First-principles data

Formula; Space group; Theory; Result; experiment
MgTi2O4; P-4m2; GGA-PBE; magnetic moment 0.08 Bohr magnetons per atom; -
Ga1 Se1 Si1; #166; HSE06; calculated direct gap Eg^dir 1.56 eV; -
strontium cobalt oxide (Sr2CoO4); #12; r²SCAN+U; magnetic moment 0.00 Bohr magnetons per atom; -
rubidium ytterbium selenide (RbYbSe2); #166; r²SCAN; formation energy -1.79 eV atom⁻¹; -
beryllium manganese fluoride (BeMnF4); #141; r²SCAN+U; formation energy -3.24 eV atom⁻¹; -
As1 Os1 Te1; #4; r²SCAN; "crystallographic density Dx 10.82 g/cc; decomposition energy (negative if stable) 85 meV per atom; crystal binding energy relative to isolated atoms 4.61 eV atom⁻¹"; As1 Os1 Te1 (arsenopyrite type, P21/c): density 10.99 g/cm³ (298 K, X-ray density)
WMoSe2S2; P-6m2; GW (G0W0@r²SCAN); calculated E_gap 1.26 eV; WMoSe2S2 (alloy, P63/mmc): optical gap 1.74 eV (nanostructure, UV-Vis absorbance)
scandium gallium germanide (Sc3GaGe); #65; r²SCAN; calculated E_gap 0.00 eV; -
MnCrTe2; P-3m1; r²SCAN+rVV10; magnetic moment 0.00 Bohr magnetons per atom; -
As1 Nd1 Te1; #139; GGA-PBE; "crystallographic density Dx 7.05 g/cc; decomposition energy (negative if stable) 69 meV per atom; total DOS at the Fermi energy 0.36 per eV per atom"; -
Cl2 K1 Mn1 O1; #140; r²SCAN+U; formation energy -1.76 eV atom⁻¹; -
CrNbVO6; P312; GGA-PBE; calculated E_gap 0.00 eV; -
calcium cobalt beryllium boride (CaCo2BeB2); #65; r²SCAN; "largest local moment 0.70 μ_B; μ0M 0.00 T; absolute value of the spin polarization at EF 0.0 %; energy by which FM order is favored over the best competing order -18.3 meV per magnetic atom"; -
ScBN2; R-3m; HSE06; calculated E_gap 3.29 eV; -
F4 Fe1 H1; #9; r²SCAN+U; atomic volume 10.9 A^3/atom; -
calcium ferrite-type SrIn2O4; -; r²SCANh; atomic volume 13.2 A^3/atom; volume 13.10 Å³/atom (diffraction)